Within LDA, YScAlN3 (space group Cm) (+2% [010] uniaxial strain) is found to have a computed minimum direct band gap of 0.841 eV.
Within PBEsol+D3(BJ), 2H delafossite copper gallium oxide (remark: without LO-TO splitting) is found to have a highest optical phonon frequency at Γ of 778 cm^-1. Measurements on CuGaO2 (rhombohedral delafossite, R-3m) find a highest zone-centre phonon of 729 cm⁻¹ (Raman spectroscopy).